Simulation summary

| formula | symmetry | case | method | result | expt. |
|---|---|---|---|---|---|
| Al$_4$GaB$_3$As$_8$ | Cm | - | HSE06@PBE | theoretical smallest direct gap 1.218 eV | - |
| AsH4Br | P4/nmm | on the lattice of PH4Br | GLLB-SC | theoretical smallest direct gap 6.576 eV | - |
| ScInPbCl6 | P312 | +1% uniaxial strain along [0001] | LAK | theoretical VBM–CBM gap 3.58 eV | - |
| IrCo$_2$TiSi$_5$ | P3m1 | (0001)-plane biaxial strain: -0.5% | DFT-PBEsol | volume per atom 13.9 Å3/atom | - |
| GaNa$_4$Cl$_5$ | C2/m | (001)-plane biaxial strain: +1% | DFT-PBEsol | theoretical smallest direct gap 3.779 eV | - |
| wurtzite CdSe | P63mc | +2.4% uniaxial strain along [1-100] | Stillinger-Weber (force field) | volume per atom 28.0 Å3/atom | unstrained CdSe (P63mc): volume 28.05 Å³/atom (diffraction) |
| Al$_5$AuMoNb | Pmm2 | - | r2SCAN+D3(BJ)+SOC | DOS within ~0.2 eV of E$_F$ 0.315 states/eV per atom | - |
| Ga$_2$S$_2$Se | R$\bar{3}$m | - | rev-vdW-DF2 | DOS within ~0.2 eV of E$_F$ 0.200 states/eV per atom | - |